Computed values

When Mg5S3Se2 (Immm) is calculated with r2SCAN, the theoretical direct gap E$_{g}$,dir is 2.609 eV.
We ran vdW-DF-C09 on rhombohedral Pb$_{7}$S$_{3}$SeTe$_{3}$ (R3m) and found that its theoretical direct gap E$_{g}$,dir is 0.413 eV.
When O1-NiO2 (P-3m1) (+2.25% shear strain between [11-20] and [1-100]) is calculated with r2SCAN+rVV10, the theoretical direct gap E$_{g}$,dir is 1.304 eV.
When orthorhombic C$_{3}$Si (Pmma) (+1.5% biaxial strain in the (001) plane) is calculated with r2SCAN, the theoretical direct gap E$_{g}$,dir is 0.967 eV.
We ran HSE06 on tetragonal OsBa$_{2}$N$_{2}$ (I4/mmm) and found that its theoretical direct gap E$_{g}$,dir is 1.011 eV.
We ran SCAN on rhombohedral Al$_{2}$BaGeO$_{6}$ (R$\bar{3}$) and found that its theoretical direct gap E$_{g}$,dir is 4.697 eV.
We ran HSE06 on tetragonal AuCuSr$_{4}$Sb$_{2}$ (P4/mmm) (on the lattice of Sr4CuAuBi2) and found that its theoretical direct gap E$_{g}$,dir is 0.457 eV.
We ran r2SCAN+D3(BJ) on monoclinic PtSn$_{2}$S$_{4}$Se$_{2}$ (C2/m) and found that its theoretical direct gap E$_{g}$,dir is 1.363 eV.
When triclinic C$_{5}$H$_{6}$N$_{2}$O$_{5}$ (P$\bar{1}$) (+2.4% biaxial strain in the (001) plane) is calculated with HSE06+D3(BJ), the theoretical direct gap E$_{g}$,dir is 3.758 eV and the direction-averaged hole mass m$_{h}$ (harmonic mean) is 2.061 mₑ.
We ran HSE06 on orthorhombic ordered Al$_{0.8}$In$_{0.2}$P$_{0.4}$Sb$_{0.6}$ (Imm2) (+1.5% uniaxial strain along [001], other dimensions held) and found that its theoretical direct gap E$_{g}$,dir is 1.379 eV, its elastic strain energy is 1.803 meV per atom and its axial stress under uniaxial loading (tensile positive) is 1.432 GPa.
When orthorhombic NaS$_{2}$TaO$_{7}$ (Cmcm) is calculated with HSE06+D3(BJ), the theoretical direct gap E$_{g}$,dir is 3.976 eV and the median photon energy hν for optical transitions is 9.353 eV.
When C7H4BrNS (P21) (at 4.5 GPa) is calculated with r2SCAN+D3(BJ), the theoretical direct gap E$_{g}$,dir is 2.196 eV.
When PbSnS2 (Amm2) (+1% biaxial strain in the (001) plane, other dimensions held) is calculated with rVV10, the theoretical direct gap E$_{g}$,dir is 0.842 eV.
When cubic ZrPbO$_{3}$ is calculated with LDA, the theoretical direct gap E$_{g}$,dir is 2.373 eV.
When Ag4In4Se5S3 (P1) (-2% biaxial strain in the (001) plane) is calculated with r2SCAN, the theoretical direct gap E$_{g}$,dir is 0.721 eV.
We ran HSE06+D3 on triclinic C$_{22}$H$_{14}$ (P$\bar{1}$) (at 2 GPa) and found that its theoretical direct gap E$_{g}$,dir is 0.956 eV. Measurements on C22H14 (P-1) at ambient pressure find an optical gap of 1.84 eV (single crystal, 20 K, transmission EELS).